DFT results

1. tetragonal Cs3BrI2 [#123]: DFT-PBE (remark: without LO-TO splitting) highest phonon wavenumber at q = 0 (without LO–TO splitting) 81 cm^-1
2. L10 PdPt, (001) in-plane biaxial strain of -0.75%: EAM (force field) (remark: without LO-TO splitting) highest phonon wavenumber at q = 0 (without LO–TO splitting) 195 cm^-1
3. tetragonal PbGeC2 [#115], at the lattice parameters of PbSiC2: PET-OMAD-S (machine-learned potential) (remark: without LO-TO splitting) highest phonon wavenumber at q = 0 (without LO–TO splitting) 705 cm^-1
4. hexagonal BN, uniaxial strain ∥ [1-100]: +2%, transverse dimensions constant: GFN1-xTB (tight binding) (remark: without LO-TO splitting) highest phonon wavenumber at q = 0 (without LO–TO splitting) 1209 cm^-1; vs experimental value: unstrained BN (hexagonal layered (h-BN), P63/mmc): highest zone-centre phonon = 1365 cm⁻¹ (powder, Raman spectroscopy)
5. Ni2Al3 [P-3m1], on the lattice of Pt2Al3: PET-OMat-S (machine-learned potential) (remark: without LO-TO splitting) highest phonon wavenumber at q = 0 (without LO–TO splitting) 266 cm^-1
6. Ni3Ag2Cu [P3m1]: EAM (force field) (remark: without LO-TO splitting) highest phonon wavenumber at q = 0 (without LO–TO splitting) 279 cm^-1
7. beta-InSe [#194]: PBEsol+D3(BJ) (remark: without LO-TO splitting) highest phonon wavenumber at q = 0 (without LO–TO splitting) 238 cm^-1; vs experimental value: highest zone-centre phonon = 227 cm⁻¹ (micro-Raman at room temperature)
8. IrNi2Si6 [I4/mmm]: SevenNet-l3i5 (machine-learned potential) (remark: without LO-TO splitting) highest phonon wavenumber at q = 0 (without LO–TO splitting) 358 cm^-1
9. trigonal BAlN2 [#156]: DFT-PBE (remark: without LO-TO splitting) highest phonon wavenumber at q = 0 (without LO–TO splitting) 1124 cm^-1
10. 2H-AlN, (10-10) in-plane biaxial strain of -2.4%: DFT-PBEsol (remark: without LO-TO splitting) highest phonon wavenumber at q = 0 (without LO–TO splitting) 740 cm^-1; vs experimental value: AlN (F-43m): highest zone-centre phonon = 646 cm⁻¹ (film, infrared spectroscopic ellipsometry)
11. B2 AlFe: vdW-DF-cx (remark: without LO-TO splitting) highest phonon wavenumber at q = 0 (without LO–TO splitting) 357 cm^-1
12. L12 Al3Y: PET-MAD-S 1.6 (machine-learned potential) (remark: without LO-TO splitting) highest phonon wavenumber at q = 0 (without LO–TO splitting) 289 cm^-1
13. trigonal CSi7 [#156]: PET-MAD-S 1.6 (machine-learned potential) (remark: without LO-TO splitting) highest phonon wavenumber at q = 0 (without LO–TO splitting) 749 cm^-1
14. hexagonal NbP [#187], (0001) in-plane biaxial strain of +1%: PET-OMAD-S (machine-learned potential) (remark: without LO-TO splitting) highest phonon wavenumber at q = 0 (without LO–TO splitting) 360 cm^-1; vs experimental value: unstrained NbP (non-centrosymmetric body-centred tetragonal (NbAs type), I41md): highest zone-centre phonon = 389.2 cm⁻¹ (single crystal, 300 K, polarized micro-Raman)
15. rhombohedral InCdGaO4 [#160]: DFT-r2SCAN (remark: without LO-TO splitting) highest phonon wavenumber at q = 0 (without LO–TO splitting) 624 cm^-1
16. CdI2-type SnSe2, uniaxial strain ∥ [1-100]: +1.5%, transverse dimensions constant: PBE+D3(BJ) (remark: without LO-TO splitting) highest phonon wavenumber at q = 0 (without LO–TO splitting) 238 cm^-1